Simulation summary

Ga3AlPt4Ge4 (P-43m), ε_[001] = +2%, uniaxial; GGA-PBEsol (remark: without LO-TO splitting); ω_max(Γ) 277 1/cm
CuAuCa2P2 (P-6m2), (10-10) biaxial strain, ε = -1%; HSE (remark: without LO-TO splitting); ω_max(Γ) 297 1/cm
Rh2O3(II)-type In2O3; r²SCAN (remark: without LO-TO splitting); ω_max(Γ) 619 1/cm [measured: In2O3 (cubic bixbyite, Ia-3): highest zone-centre phonon 628 cm⁻¹ (powder, 300 K, Raman scattering)]
PtAg (Pm-3m); GGA-PBEsol (remark: without LO-TO splitting); ω_max(Γ) 183 1/cm
CdMgSSe (P3m1), (0001) biaxial strain, ε∥ = +3%, ε⊥ = 0; r²SCAN (remark: without LO-TO splitting); ω_max(Γ) 316 1/cm
Zn2MgS2Te (Imm2), ε_[100] = -2.4%, uniaxial; GGA-PBEsol (remark: without LO-TO splitting); ω_max(Γ) 348 1/cm
Cu2MgGeSeTe3 (Cm), lattice fixed to that of MgCu2SiSeTe3; r²SCAN (remark: without LO-TO splitting); ω_max(Γ) 284 1/cm
open-framework Si (Si24) (Cmcm), +1.12% shear strain between [010] and [001]; SevenNet-0 (machine-learned potential) (remark: without LO-TO splitting); ω_max(Γ) 430 1/cm [measured: unstrained Si (diamond, Fd-3m): highest zone-centre phonon 520.2 cm⁻¹ (single crystal, 298 K, Raman scattering)]